First-principles data

With r2SCAN0, we obtain for Sr3Sc2O5Te (P4/mmm) a calculated Eg^dir of 4.343 eV.
Calculations on h-BN-type zinc monoxide (P63/mmc) with DFT (PBEsol) yield an average electron effective mass of 0.16 m_0. As measured, ZnO (P63mc) has an electron mass of 0.3 m_e.